Calculations on Ga4GeSb2Te (space group I-4) (temperature: 300) with DFT-HSE06 yield a lattice thermal conductivity along c at 300 K by the Boltzmann equation in HSE06 of 11.19 W/(m K) and a rise in the lattice thermal conductivity in HSE06 at 300 K with one isotope of each element of 2.07 %. Calculations on MoSc2O6 (space group P42/mnm) (temperature: 300) with DFT-HSE06 yield a lattice thermal conductivity along c at 300 K by the Boltzmann equation in HSE06 of 5.09 W/(m K). With DFT-HSE06, we obtain for FeAs4 (space group P21/c) (temperature: 300) a lattice thermal conductivity along c at 300 K by the Boltzmann equation in HSE06 of 14.45 W/(m K). With DFT-HSE06, we obtain for BiCdO3 (space group R3) (temperature: 300) a lattice thermal conductivity along c at 300 K by the Boltzmann equation in HSE06 of 1.84 W/(m K). With DFT-HSE06, we obtain for Ga2SiTe (space group I-42d) (temperature: 300) a lattice thermal conductivity along c at 300 K by the Boltzmann equation in HSE06 of 10.17 W/(m K). Calculations on Ca3B2O6 (space group R-3c) (temperature: 300) with DFT-HSE06 yield a lattice thermal conductivity along c at 300 K by the Boltzmann equation in HSE06 of 1.54 W/(m K). Calculations on ZnMg2O3 (space group Immm) (temperature: 300) with DFT-HSE06 yield a lattice thermal conductivity along c at 300 K by the Boltzmann equation in HSE06 of 16.10 W/(m K) and a rise in the lattice thermal conductivity in HSE06 at 300 K with one isotope of each element of 2.4 %. With DFT-HSE06, we obtain for cuprite Cu2O (temperature: 300) a lattice thermal conductivity along c at 300 K by the Boltzmann equation in HSE06 of 8.06 W/(m K). Measurements on Cu2O (Pn-3m) find a thermal conductivity of 5 W/(m K) (300 K). Calculations on HgMgTe2 (space group I-42d) (temperature: 300) with DFT-HSE06 yield a lattice thermal conductivity along c at 300 K by the Boltzmann equation in HSE06 of 1.17 W/(m K). With DFT-HSE06, we obtain for BeAl2SiN4 (space group I-42m) (temperature: 300) a lattice thermal conductivity along c at 300 K by the Boltzmann equation in HSE06 of 126.75 W/(m K). With DFT-HSE06, we obtain for Sr3SbBO3 (space group P63/mmc) (temperature: 300) a lattice thermal conductivity along c at 300 K by the Boltzmann equation in HSE06 of 2.54 W/(m K). Calculations on ZnAg2SiS4 (space group Pc) (temperature: 300) with DFT-HSE06 yield a lattice thermal conductivity along c at 300 K by the Boltzmann equation in HSE06 of 0.86 W/(m K). With DFT-HSE06, we obtain for GeSiO4 (space group P3121) (temperature: 300) a lattice thermal conductivity along c at 300 K by the Boltzmann equation in HSE06 of 7.48 W/(m K). With DFT-HSE06, we obtain for ZnCdMg2Se4 (space group I-42m) (temperature: 300) a lattice thermal conductivity along c at 300 K by the Boltzmann equation in HSE06 of 6.79 W/(m K). Calculations on GaAl2P3 (space group P3m1) (temperature: 300) with DFT-HSE06 yield a lattice thermal conductivity along c at 300 K by the Boltzmann equation in HSE06 of 38.55 W/(m K). Calculations on NbLi3S4 (space group P-43m) (temperature: 300) with DFT-HSE06 yield a lattice thermal conductivity along c at 300 K by the Boltzmann equation in HSE06 of 2.15 W/(m K).